Simulation summary

Crystal; Space group; System; Method; Calculated band gap [eV]; measured
6H-zinc(II) sulfide; -; (10-10) surface, t_film = 4.3 Å; HSE06@PBE; 1.87; bulk ZnS (6H, P63mc): band gap = 3.84 eV
α-PbO2-type germanium oxide; -; -; HSE06@PBE; 3.64; GeO2 (rutile, P42/mnm): band gap = 4.68 eV
rutile stannic oxide; -; -; HSE06; 2.84; band gap = 3.7 eV (rutile, 0 K)
calcium diantimonide (CaSb2); -; (010)-oriented film, thickness ≈ 9 Å; HSE03; 0.00; -
In2CTe; R3m; -; HSE06; 0.00; -
PdAu; -; (110)-oriented film, thickness ≈ 10 Å, indexed as {100} in the underlying cubic cell, Ag substituted for the outermost Au; LDA; 0.00; -
BiSbAsPO10; P1; -; HSE06; 2.59; -
Co2Cu; C2/m; (001) surface, t_film = 11.3 Å; RPBE; 0.00; -
CuTe; Fm-3m; (110) surface, 3.8 Å film; PBE+D3(BJ); 0.00; -
Ni3Sn-type MoRh3; -; (0001) surface, t_film = 8.7 Å; PBE; 0.00; -
rutile hafnium dioxide; -; (100) surface, t_film = 9.6 Å; HSE06@PBE; 6.11; bulk HfO2 (phase not stated): band gap = 6.0 eV
CdCl2-type cobalt dichloride; R-3m; two-dimensional (2D) nanosheet, number of layers: 4; PBEsol0; 4.79; CoCl2 (R-3m): band gap = 3.9 eV (film, 1 layer, scanning tunnelling spectroscopy at low temperature)